DFT results

Within PBE+D3(BJ), LaAgO2 [R-3m, #166] (remark: without LO-TO splitting) is found to have a highest zone-center phonon frequency of 567 cm⁻¹.
Ta2WPtSi4 [Pm] (+1.5% uniaxial strain along [010], other dimensions held) was studied in DFT-PBEsol, where its computed band gap equals 0.00 eV.
Within DFT-r2SCAN, Sc4In3GaN8 [Pm] is found to have a density of 6.267 g/cm³, a mean distance to the nearest neighbour of 2.231 Å, a lattice constant a of 5.566 Å, a lattice constant b of 3.213 Å, a lattice constant c of 10.61 Å and a β of the conventional cell of 99.63 °.
Within DFT-PBE, CdNi3O4 [C2/m, #12] (sheared by +1.5% between the [100] and [001] axes) is found to have a net magnetic moment of 0.00 μB per atom.
Within PET-OMat-S (machine-learned potential), InAlN2 [P3m1] (+2% uniaxial strain along [0001], other dimensions held) is found to have an energy relative to the unstrained cell of 5.149 meV/atom and a uniaxial stress, positive in tension of 6.148 GPa.
Within MACE-MPA-0 (machine-learned potential), Cu3Au5 [I4/mmm, #139] is found to have a shear modulus (Hill average) of 32.18 GPa, a Young's modulus (Hill average) of 89.36 GPa, an elastic constant C11 of 171.8 GPa, an elastic constant C12 of 104.7 GPa, an elastic constant C13 of 124.1 GPa and an elastic constant C33 of 153.6 GPa.
Ir3Ru2PtSi3 [Amm2, #38] was studied in WC, where its density of states within about 0.2 eV of the Fermi level equals 0.772 states/eV per atom.
Pt2BeSi [Fm-3m] (on the lattice of Pt2BeGa) was studied in SevenNet-0 (machine-learned potential) (remark: without LO-TO splitting), where its highest zone-center phonon frequency equals 171 cm⁻¹.
Zn2PI [P3m1] was studied in PET-OMAD-S (machine-learned potential), where its formation energy equals -0.31 eV per atom.
Within PET-MAD-S 1.6 (machine-learned potential), WGe2 [I4/mmm, #139] is found to have a formation energy of 0.13 eV per atom.
Within DFT-PBE, a two-dimensional (2D) nanosheet of ReNbS2Te2 is found to have a computed smallest direct gap of 1.119 eV.
Within DFT (LDA), a two-dimensional (2D) nanosheet of SnSc2Te4 (remark: without LO-TO splitting) is found to have a highest zone-center phonon frequency of 245 cm⁻¹.
Within PBE+D3(BJ), Bi2Te2S [R-3m] (-0.8% biaxial strain in the (0001) plane) is found to have a strain normal to the (0001) plane of 0.880 %.
Within DFT-PBEsol, AgCuIn [Cm, #8] is found to have a volume of 16.4 Å³ per atom.
ordered Cd0.5Hg0.5S0.5Te0.5 [Pmm2, #25] was studied in PBE+D4, where its shear modulus (Hill average) equals 11.00 GPa, its Young's modulus (Hill average) equals 30.61 GPa, its Poisson's ratio (Hill average) equals 0.392, its longitudinal speed of sound in a polycrystal equals 3.089 km/s, its transverse speed of sound in a polycrystal equals 1.303 km/s and its elastic Debye temperature equals 140.7 K.
RhCoCuAl [F-43m, #216] was studied in MACE-MPA-0 (machine-learned potential), where its formation energy equals -0.34 eV per atom.
Within GW (G₀W₀@PBEsol), GaN [P63/mmc, #194] (initial space group P63/mmc) is found to have a computed band gap of 2.10 eV. Experiment gives GaN (wurtzite, P63mc) a band gap of 3.4 eV (optical).
Sr6ZnV2O12 [C2/m] was studied in PBE+U, where its net magnetic moment equals 0.00 μB per atom.
Within DFT-r2SCAN, Ba2BiTaO6 [I4/m, #87] (+1.2% strain applied along the [001] axis) is found to have a lowest optical phonon at the zone centre (negative if imaginary) of 35.86 cm⁻¹.
Within HSE06+D3(BJ), ordered ZnS0.6Se0.2Te0.2 [Imm2, #44] is found to have a computed smallest direct gap of 2.195 eV.
Within HSE03, CuGaSn2O6 [Pmm2, #25] (in the unit cell of CuInSn2O6) is found to have a computed band gap of 0.00 eV.
double perovskite Ba2YNbO6 (-4.5% strain applied along the [111] axis) was studied in DFT-HSE06, where its computed band gap equals 4.21 eV. Experimentally, unstrained Ba2YNbO6 (Fm-3m) has a band gap of 3.8 eV (powder, diffuse reflectance).
Within rVV10, InB3N2As2 [Pmm2] is found to have a density of 4.409 g/cm³, a mean distance to the nearest neighbour of 1.677 Å, a lattice constant a of 3.298 Å, a lattice constant b of 6.368 Å, a lattice constant c of 5.830 Å and a mean distance from the In site to its 2 nearest neighbours of 1.993 Å.
CuPt-ordered InP0.5As0.5 [R3m, #160] was studied in GFN1-xTB (tight binding), where its shear modulus (Hill average) equals 19.53 GPa, its Young's modulus (Hill average) equals 52.87 GPa, its elastic constant C11 equals 90.47 GPa, its elastic constant C12 equals 47.48 GPa, its elastic constant C13 equals 42.39 GPa and its elastic constant C33 equals 95.67 GPa.